The (11-20) surface of hexagonal WMo2C3 (tungsten molybdenum carbide) (#187) (4.3 Å slab) was studied in LDA, where its computed energy band gap equals 0.00 eV.

A two-dimensional structure of trigonal PbSiN2 (#156) (layer count 1) was studied in HSE06@PBE, where its computed energy band gap equals 1.98 eV.

Measurements on TiO2 (TiO2 (B), C2/m) find a band gap of 3.0 eV (n-type). The (001) surface of TiO2(B) (#12) (12.5 Å slab) was studied in PBEsol, where its computed energy band gap equals 2.59 eV.

rhombohedral ordered Hg0.5Zn0.5S0.5Se0.5(11-20) surface (#160) (6.2 Å slab) was studied in PBE, where its computed energy band gap equals 1.30 eV.

Measurements on In0.5Ga0.5N (alloy, wurtzite, P63mc) find a band gap of 1.75 eV (film, 295 K, optical absorption). Within HSE06@PBE, InGaN2 (R3m) is found to have a computed energy band gap of 1.16 eV.

Experiment gives bulk SiC (β (cubic, 3C), F-43m) a band gap of 2.3 eV. 3C-SiC(110) surface (slab thickness 10.8 Å, H-passivated) was studied in HSE06@PBE, where its computed energy band gap equals 2.75 eV.

Experimentally, MoSSe (P3m1) has an optical gap of 1.78 eV (film, 1 layer, 0 K, photoluminescence of the neutral exciton). Within HSE06@PBE, a two-dimensional structure of trigonal MoSSe (#164) (3-layer-thick film) is found to have a computed energy band gap of 1.23 eV.

Within PBE0@PBE, orthorhombic CsCNS(100) surface (#62) (7.9 Å slab) is found to have a computed energy band gap of 5.80 eV.